Calculated properties

Q: What does PET-OMat-S (machine-learned potential) give for LaEuV2O8 (I-4m2)?
A: The cell volume per atom is 15.2 Å³ per atom.

Q: What does PBEsol give for NiAs-type vanadium phosphide?
A: The cell volume per atom is 12.9 Å³ per atom.
Experimentally, it has a volume of 13.62 Å³/atom (diffraction).

Q: What does r2SCAN give for V8MoNbSi6 (I-42m, #121)?
A: The cell volume per atom is 13.4 Å³ per atom.

Q: What does PBE give for ordered SnS1.5Te0.5 (Imm2, #44)?
A: The cell volume per atom is 27.0 Å³ per atom.

Task: estimate the PET-OMat-S (machine-learned potential) result for HfNbV2O8 (Pmmm).
Answer: cell volume per atom 11.6 Å³ per atom

Q: What does r²SCAN+rVV10 give for CaCdC2O6 (R-3)?
A: The cell volume per atom is 11.8 Å³ per atom.

Task: estimate the MACE-MPA-0 (machine-learned potential) result for zinc orthostannate (Zn2SnO4) (Pbam, #55).
Answer: cell volume per atom 12.1 Å³ per atom

Task: estimate the PET-OMat-S (machine-learned potential) result for ordered Hf0.5Zr0.5Ru (Fm-3m, #225).
Answer: cell volume per atom 17.3 Å³ per atom

Task: estimate the PET-OMAD-S (machine-learned potential) result for AlNaAsI (Fmmm, #69).
Answer: cell volume per atom 26.2 Å³ per atom

Task: estimate the MACE-MPA-0 (machine-learned potential) result for SnRb2ClI5 (I4mm, #107).
Answer: cell volume per atom 44.6 Å³ per atom

Q: What does r2SCAN give for La2Ag4MgIn (P4/mmm)?
A: The cell volume per atom is 23.5 Å³ per atom.

Task: estimate the MACE-MPA-0 (machine-learned potential) result for ordered Cd0.5Zn0.5Al1.5Ga0.5O4 (R3m, #160).
Answer: cell volume per atom 10.5 Å³ per atom